When bulk LiYF4 (I41/a) is measured, the band gap is 10.5 eV. The (001) surface of LiYF4 (I41/a) (5.3 Å film) was studied in GW (G0W0@r2SCAN) (remark: doubtful), where its calculated minimum direct band gap equals 11.46 eV.
The (010) surface of Al4PAsSb2 (Cm) (8.3 Å film) was studied in r²SCAN, where its calculated minimum direct band gap equals 1.503 eV.
Within HSE, the (11-20) surface of InGeGaTe3 (P3m1) (4.2 Å film) is found to have a calculated minimum direct band gap of 1.089 eV.
The (101) surface of AuGaSe2 (P42/m) (13.2 Å film) was studied in HSEsol, where its calculated minimum direct band gap equals 3.033 eV.
Within HSE, Ga₂In₃PSb₄ (Imm2, No. 44) (remark: doubtful) is found to have a calculated minimum direct band gap of 0.244 eV.
Within HSEsol, a 2D sheet of TiZr₂S₃Se₃ (Cm, No. 8) (thickness 1 layer) is found to have a calculated minimum direct band gap of 1.006 eV.
the SnPo(110) surface (F4̄3m, No. 216) (5.1 Å thick film) was studied in HSE, where its calculated minimum direct band gap equals 1.603 eV.
In the lab, InSe (P-6m2) shows an optical gap of 1.9 eV (film, 2 layers, 300 K, photoluminescence). Within HSE06@PBE, a 2D sheet of ε-indium monoselenide (thickness 1 layer) is found to have a calculated minimum direct band gap of 2.364 eV.
Within rMS-RPBEl, a 2D sheet of HfSSe (C2/c, No. 15) (thickness 1 layer) is found to have a calculated minimum direct band gap of 1.052 eV.
A film, in (001) orientation, of AuCsTe (roughly 14 Å in thickness, outermost Cs sites occupied by Na) was studied in HSE, where its calculated minimum direct band gap equals 1.549 eV.
When Ba2In2O5 (Ima2) is measured, the optical gap is 2.94 eV (at an unstated temperature, by diffuse reflectance spectroscopy, on a polycrystal). Within r2SCAN+D3(BJ)-ATM, Ba2In2O5 (C2/m) is found to have a calculated minimum direct band gap of 2.375 eV.
Within HISS, a 2D sheet of Zr₂SeTe₃ (P3̄m1, No. 164) (thickness of 2 layers) (remark: doubtful) is found to have a calculated minimum direct band gap of 0.207 eV.
Experiment gives Sn3CdTe4 (rock salt, Fm-3m) an optical gap of 0.8 eV (film, 298 K, direct, approximate, optical transmission). Within HSE, the Sn₃CdTe₄(110) surface (P4/mmm, No. 123) (6.2 Å thick film) (remark: doubtful) is found to have a calculated minimum direct band gap of 0.712 eV.
Within HSEsol, Sr₅Se₄Te (I4/m, No. 87) is found to have a calculated minimum direct band gap of 3.164 eV and a direction-averaged hole mass m_h (harmonic mean) of 0.415 m0.
Within HSE12, the Hg₂CdMgTe₄(112̄0) surface (R3m, No. 160) (4.6 Å thick film) is found to have a calculated minimum direct band gap of 2.696 eV.
Within HSE06+D3, a sheet of LaTlI (P-3m1) (1 layer) is found to have a calculated minimum direct band gap of 1.336 eV.
The (11-20) surface of MgAuP (P3m1) (8.2 Å film) was studied in r²SCAN, where its calculated minimum direct band gap equals 0.725 eV.
CaSrGe (P4/nmm, No. 129) was studied in HISS, where its calculated minimum direct band gap equals 1.349 eV.
Y₂RbCsSe₄ (P6̄m2, No. 187) was studied in N12-SX, where its calculated minimum direct band gap equals 3.612 eV.
Within GGA-PBEsol, the TiCs₂Br₅I(100) surface (I4mm, No. 107) (11.5 Å thick film) is found to have a calculated minimum direct band gap of 1.262 eV.
the anti-PbCl2-type rubidium telluride(010) surface (11.0 Å thick film) was studied in optB88-vdW, where its calculated minimum direct band gap equals 1.348 eV.
Within HSE, the (100) surface of KNaLaNbO5 (P4/nmm) (11.5 Å film) is found to have a calculated minimum direct band gap of 4.083 eV.
In experiments on TiSe2 (P-3c1), the band gap is 0.15 eV (film, 1 layer, 10 K, ARPES). Within HSE, the (001) surface of TiSe2 (Fd-3m) (5.0 Å film) is found to have a calculated minimum direct band gap of 1.533 eV.
In experiments on As2O3 (monoclinic, P21/c), the band gap is 4.0 eV. arsenic trioxide (P2₁, No. 4) was studied in HSE06+D3, where its calculated minimum direct band gap equals 4.803 eV.
HgCd₂S₃ (Cmc2₁, No. 36) was studied in HSE, where its calculated minimum direct band gap equals 1.609 eV.
Within HSE, the Ga₂Ca₃O₆(101) surface (I4/mmm, No. 139) (3.7 Å thick film) is found to have a calculated minimum direct band gap of 3.710 eV.
the Sr₂RaF₆(100) surface (I4/mmm, No. 139) (8.4 Å thick film) was studied in GGA-PBEsol, where its calculated minimum direct band gap equals 5.496 eV.
The (110) surface of Al2AsBi (I-42d) (4.3 Å film) was studied in DFT-LDA, where its calculated minimum direct band gap equals 1.760 eV.
Zn₄CdSSe₄ (I4̄m2, No. 119) was studied in HSE, where its calculated minimum direct band gap equals 2.151 eV.
The (001) surface of BaTiS4 (C2/c) (11.1 Å film) was studied in HSE12, where its calculated minimum direct band gap equals 2.617 eV.
In experiments on bulk Sb2S3 (Pnma), the smallest direct gap is 1.72 eV (single crystal, optical absorption). Within MVS, a sheet of Sb2S3 (P-1) (1 layer) is found to have a calculated minimum direct band gap of 3.020 eV.
the wolframite-type scandium tantalate(110) surface (7.3 Å thick film) was studied in HSE03, where its calculated minimum direct band gap equals 4.853 eV.